Compound; Space group; System; Method; Calculated band gap [eV]; observed
ZnLa2; C2/c; on the lattice of MgLa2; HISS+SOC; 0.0; -
GePtO₄; I4₁md; -; HSEsol; 2.9; -
ZrSe₂Br₂; C2/m; under biaxial strain of -3.6% in the (001) plane, other dimensions fixed; rVV10; 0.9; -
Al8P5Sb3; Pm; -; HSE06; 1.1; -
CaAu3B; P4mm; -; HSE06; 0.0; -
RhScMg; I4mm; -; r²SCAN+rVV10; 0.0; -
Al₂MgTe₄; I422; -; HSE06; 0.3; -
AgCuSc₂Se₄; Cm; -; HISS; 2.3; -
YTeBr; Pmmn; (001) plane strained biaxially by +2%; r²SCAN+rVV10; 1.7; -
beta-cristobalite SiO2; I-42d; +3% biaxial strain in the (100) plane; HSE06; 7.2; unstrained SiO2 (phase not stated): band gap 9.0 eV (300 K)
B₃AlN₂As₂; Cm; -; TM; 0.0; -
CdSnSiO5; C2/c; -; HSEsol; 4.1; -
Ga₃BiS₂Te₄; R3m; -; rVV10; 0.0; -
Ir₃Cr; Pm-3m; (110) plane strained biaxially by -0.75%; r2SCAN; 0.0; -
molybdenum mononitride; P6₃/mmc; under biaxial strain of +2.4% in the (10-10) plane, other dimensions fixed; rMS-RPBEl; 0.0; unstrained MoN (P63mc): band gap 0 eV (a metal, no gap)
Al₂RuNi; I-4m2; -; HSEsol; 0.0; -